Simulation summary

DFT-PBEsol run on Cs2MgH4 (space group I4/mmm), +1.2% biaxial strain in the (100) plane finished: average volume per atom = 19.1 Å³ per atom [experimental value: unstrained Cs2MgH4 (Pnma): volume 23.59 Å³/atom (diffraction)]
DFT-PBEsol run on tetragonal CaAl2Se4 (space group I422) finished: static relative permittivity = 13.9
SCAN run on HfCoNiSi3 (space group R3m) finished: DOS within ~0.2 eV of EF = 0.322 states/eV per atom
hybrid DFT (HSE06) run on tetragonal Ti2NbIn (space group P4/mmm) finished: calculated band gap = 0.00 eV
vdW-DF2 run on Cs2AuCl (space group R-3m) finished: C33 = 16.15 GPa, C44 = 10.05 GPa, polycrystalline Poisson's ratio ν (Hill average) = 0.302, longitudinal sound speed in the polycrystalline material = 2.131 km s⁻¹, aggregate shear-wave velocity VS = 1.134 km s⁻¹, θD from elastic constants = 103.8 K
hybrid DFT (HSE06) run on tetragonal KGaO2 (potassium metagallate) (space group I-42d) finished: calculated band gap = 4.85 eV
r²SCAN+D3(BJ) run on monoclinic Na3Ag2F4Br (space group Cm) (remark: doubtful) finished: reciprocal of the direction-averaged inverse hole effective mass = 2.602 m0
TM run on RuPt (space group Pm-3m) finished: DOS within ~0.2 eV of EF = 1.375 states/eV per atom, average Fermi velocity = 4.114 10⁵ m/s
DFT-PBEsol run on trigonal RbLiCdO2 (space group P3m1) finished: lowest optical phonon frequency at Γ (imaginary shown as negative) = 73.71 cm⁻¹
r²SCAN+rVV10 run on rhombohedral CdCrF6 (space group R-3), constrained to the ZnCrF6 lattice finished: maximum spin magnetic moment on a single atom = 1.710 μB
DFT (r2SCAN) run on tetragonal TiIr2Al (space group I4/mmm) finished: phonon-induced electrical resistivity parallel to the basal plane at 300 K = 323.5 μΩ-cm, phonon-induced electrical resistivity in the c direction at 300 K = 11.09 μΩ-cm, electron-phonon coupling constant λ = 0.602, electronic mean free path ℓ at 300 K = 7.504 nm
optB88-vdW run on TaPd (space group P4/mmm) finished: DOS within ~0.2 eV of EF = 0.790 states/eV per atom, average Fermi velocity = 5.184 10⁵ m/s, free-carrier plasma energy averaged over all directions = 6.412 eV, ab-plane unscreened plasma frequency = 6.437 eV, ωp ∥ c = 6.360 eV, (ρλ)_avg over directions = 7.277 10⁻¹⁶ Ω m²
revM06 run on hexagonal LiBa2AgBi2 (space group P-6m2) finished: calculated Eg^dir = 1.673 eV
DFT (LDA) run on cubic CaIn2O4 (calcium indium oxide) (space group Fd-3m) finished: conduction-band effective mass = 0.30 m0
DFT (r2SCAN) run on monoclinic HfVGe4 (space group C2/m) (remark: without LO-TO splitting) finished: ω_max(Γ) = 244 cm⁻¹
PET-MAD-S 1.6 (machine-learned potential) run on orthorhombic Ba2Zn4Bi3P (space group C222), -1.5% biaxial strain parallel to (001) (remark: doubtful: it relaxed to a cell whose proportions differ from the given one's by over 8%) finished: lowest optical phonon frequency at Γ (imaginary shown as negative) = 33.65 cm⁻¹